DFT results

| Crystal | Symmetry | System | Functional | Remark | Magnetization M [Bohr magnetons per atom] | experiment |
|---|---|---|---|---|---|---|
| rutile VO2 | P42/mnm | +1.5% biaxial strain in the (110) plane | r²SCAN+SOC | - | 0.33 | - |
| tetragonal samarium oxybromide | P4/nmm | - | GAM | - | 1.67 | - |
| rhombohedral AuMnS2 | R-3m | - | LDA | - | 0.50 | - |
| cubic Mn2CoGe | F-43m | under biaxial strain of -3% in the (001) plane | PBEsol+SOC | doubtful | 0.46 | unstrained Mn2CoGe (F-43m): saturation moment per atom = 0.7475 μB (polycrystal, 5 K, SQUID) |
| tetragonal Nb2Co | I4/mmm | - | PBEsol | - | 0.14 | - |
| Fe2CuAl3 | P4/mmm | -1.5% uniaxial strain along [110] | LDA | - | 0.05 | - |
| cubic Na2Rh | Fm-3m | - | HSE06 | - | 0.39 | - |
| monoclinic FeRuRh10 | C2/m | - | PBEsol | not the ground state | 0.26 | - |
| monoclinic V3S2Se3Te | Cm | - | optPBE-vdW | - | 0.27 | - |
| monoclinic MoAlOCl4 | C2/m | - | r²SCAN+rVV10 | doubtful | 0.12 | - |
| tetragonal Cs2MoF5 | P4/mmm | - | r²SCAN+SOC | not the ground state | 0.37 | - |
| monoclinic Pb4ZnCuO6 | C2/m | - | r2SCAN | - | 0.08 | - |
| tetragonal KMnSe2 | I-4m2 | - | HSE06 | - | 1.00 | - |
| orthorhombic Fe2BiSbO8 | Immm | uniaxial strain ∥ [100]: +2.4%, transverse dimensions constant | LDA | - | 0.00 | - |
| RuCuBi2O6 | R3 | at 4 GPa | HISS | not the ground state | 0.30 | - |
| trigonal Pt7Ni2 | P-31m | external pressure of 5 GPa | HSE06 | - | 0.50 | - |
| tetragonal Ti3FeRh2 | P4/mmm | same cell size and shape as Zr3FeRh2 | optB88-vdW | - | 0.13 | - |
| tetragonal WFe2Ni | P4/mmm | external pressure of 7.5 GPa | AM05 | - | 0.43 | - |
| K2NiF4-type Sr2VO4 | - | - | optB88-vdW | - | 0.12 | - |
| Gd2Ni2Sn | Immm | - | HSE06 | - | 2.87 | - |
| triclinic Mn2AsPSe8 | P-1 | - | LDA | - | 0.38 | - |
| tetragonal CoPd3 | I4/mmm | - | optB86b-vdW | - | 0.73 | CoPd3 (phase not stated): saturation moment per atom = 0.85 μB (extrapolated to 0 K and infinite field, magnetic induction) |
| trigonal nickel perrhenate | P-3m1 | - | r²SCAN+rVV10+SOC | - | 0.18 | - |
| trigonal Co2AgGa2 | P-3m1 | - | PBEsol+SOC | - | 0.05 | - |